| crystal | symmetry | case | method | remark | θD from elastic constants [K] | observed |
|---|---|---|---|---|---|---|
| Nb11Cr intermetallic | #65 | - | DFT (r2SCAN) | - | 200.0 | - |
| lithium yttrium scandium selenide Li2YScSe4 | #10 | - | DFT (r2SCAN) | - | 310.5 | - |
| sodium magnesium aluminum selenide NaMg2AlSe4 | #121 | - | SG4 | - | 197.8 | - |
| V3WC4 | P4/mmm | - | HSEsol | doubtful | 859.4 | - |
| MoPO4 | #63 | under 15 GPa pressure | DFT (PBEsol) | not the ground state | 550.0 | - |
| CdSr2O2I2 | #12 | in the unit cell of Sr2ZnO2I2 | DFT (PBEsol) | - | 208.0 | - |
| palladium monotelluride | #216 | - | PET-OMAD-S (machine-learned potential) | - | 97.11 | PdTe (NiAs-type hexagonal, P63/mmc): Debye temperature 213 K (single crystal, calorimetric, low-temperature specific heat) |
| gadolinium zirconium oxide Gd3ZrO | #115 | - | DFT (r2SCAN) | - | 249.0 | - |
| lanthanum thallium sulfide LaTlS2 | #166 | in the unit cell of LaTlSe2 | DFT (PBEsol) | - | 190.7 | - |
| TaMoCr2C2 | Pm | - | DFT (PBEsol) | - | 573.2 | - |
| ruthenium platinum nickel germanide RuPt4NiGe4 | #38 | - | DFT (PBEsol) | - | 279.2 | - |
| HfV4Mo intermetallic | #65 | in the unit cell of TiV4Mo | DFT (r2SCAN) | - | 380.9 | - |
| α-molybdenum diboride | #191 | - | rev-vdW-DF2 | - | 764.7 | MoB2 (phase not stated): Debye temperature 534 K (calorimetric, low temperature, acoustic modes only convention, low-temperature heat capacity) |
| TaCu2 intermetallic | #139 | - | DFT (r2SCAN) | - | 277.8 | - |
| Y2ZnGeN4 | #121 | - | vdW-DF2 | - | 343.5 | - |
| chromium tantalum niobium boride CrTa4NbB6 | #10 | in the unit cell of CrTa4NbC6 | DFT (PBEsol) | - | 608.9 | - |